Calculated properties

At the DFT (PBEsol) level, Ga2BP3 (space group Imm2) (+3% biaxial strain in the (001) plane, other dimensions held) shows a calculated minimum vertical band gap of 1.097 eV.
At the HSE06@PBE level, Zr$_2$Sn$_2$S$_7$Se (space group No. 156) (at 1 GPa) shows a calculated minimum vertical band gap of 2.152 eV.
According to GW (G0W0 from PBE), Ga2AlN3 (space group P3m1) has a calculated minimum vertical band gap of 3.630 eV. Experiment gives Ga2AlN3 (alloy, P63mc) a band gap of 4.09 eV (film, photoluminescence peak).
According to r2SCAN meta-GGA, Zr$_3$HfO$_8$ (space group No. 25) (+3% uniaxial strain along [001], other dimensions held) has a calculated minimum vertical band gap of 4.822 eV.
According to PBE0, Pb4HgSnTe6 (space group P-3m1) has a calculated minimum vertical band gap of 1.564 eV.
According to DFT (PBE), HfSnS$_4$ (space group No. 164) (-0.5% uniaxial strain along [11-20]) has a calculated minimum vertical band gap of 1.666 eV.
At the DFT (PBE) level, InF$_3$ (indium fluoride) (space group No. 221) (on the lattice of ScF3) shows a calculated minimum vertical band gap of 5.101 eV. When unstrained InF3 (R-3c) is measured, the band gap is 8.2 eV.
According to PBEsol0, SiGe (space group No. 156) (-0.8% biaxial strain in the (0001) plane) has a calculated minimum vertical band gap of 1.803 eV.
According to DFT-LDA, a freestanding sheet of Sb$_4$S$_3$SeTe$_2$ (+4% uniaxial strain along a shortest lattice vector, other dimensions held) has a calculated minimum vertical band gap of 0.886 eV.
At the HSE06@PBE level, KSbF6 (space group P42/mcm) (at 10 GPa) shows a calculated minimum vertical band gap of 7.831 eV.
According to revTPSS, Ba2ZrTiO6 (space group Fm-3m) (-1.5% uniaxial strain along [110], other dimensions held) has a calculated minimum vertical band gap of 2.485 eV.
According to HSE06 hybrid DFT, GaBAs2 (space group P-4m2) (on the lattice of AlBAs2) has a calculated minimum vertical band gap of 1.358 eV.
According to PBEsol0, LaBiSc2O6 (space group P-3m1) has a calculated minimum vertical band gap of 3.969 eV.
At the GW (G0W0 from PBE) level, MgZnO$_2$ (space group No. 123) (+1% uniaxial strain along [100]) shows a calculated minimum vertical band gap of 4.880 eV. In experiments on MgZnO2 (alloy, P63mc), the band gap is 4.5 eV (film).
According to HSE06@PBE, Ca$_3$PbF$_8$ (space group No. 65) (+3% biaxial strain in the (001) plane) has a calculated minimum vertical band gap of 6.272 eV.
According to DFT (PBE), sulvanite-type copper niobium sulfide has a calculated minimum vertical band gap of 2.107 eV.